Simulation summary

* HfNi5 [F-43m], at 10 GPa: PBE electronic DOS in a window of about ±0.2 eV centered on the Fermi energy 1.077 states/eV per atom, spin polarization P close to the Fermi level -9.78 %, largest single-site spin moment (m_max) 0.127 Bohr magnetons
* monoclinic ordered Ti0.5Zr0.5SeTe [Pm, no. 6]: PBE+D3(BJ) mean atomic volume 25 Å³/atom
* InGa2Al2N5 [R3m], -1.5% uniaxial strain along [1-100]: MACE-MPA-0+D3(BJ) (machine-learned potential) mean atomic volume 12 Å³/atom
* rhombohedral WTa2HfC4 [R3m, no. 160]: MACE-MPA-0 (machine-learned potential) B_0 360 GPa
* KScAg4O4 [I-4m2], at 5 GPa: r2SCAN conduction-band effective mass 0.38 mₑ
* monoclinic Ni3IrGeSi3 [Pm, no. 6]: PBE formation enthalpy -0.5 eV per atom
* Y4PO4Cl [C2/m]: PBE (remark: doubtful) hole effective mass (harmonic mean over directions) 0.407 mₑ
* TiMoS2Te2 [P-6m2], +1.5% biaxial strain in the (0001) plane, other dimensions held: PBE+D3(BJ) calculated energy gap 0.0 eV
* rhombohedral Al2ScB2N5 [R3m, no. 160]: r2SCANh calculated E_g^dir 4.039 eV
* SrGd2Ta2O9 [Cmc21]: PBE+U mean atomic volume 14 Å³/atom
* nitratine (NaNO3) [R-3c, no. 167], P = 6 GPa: PBE (remark: without LO-TO splitting) ω_max(Γ) 1415 cm-1 [experimental value: NaNO3 (R-3c): highest zone-centre phonon = 1384 cm⁻¹ (powder, film, micro-Raman)]
* MgCd2S2Se [P3m1], -2.4% biaxial strain in the (11-20) plane: HSE06@PBE calculated E_g^dir 1.970 eV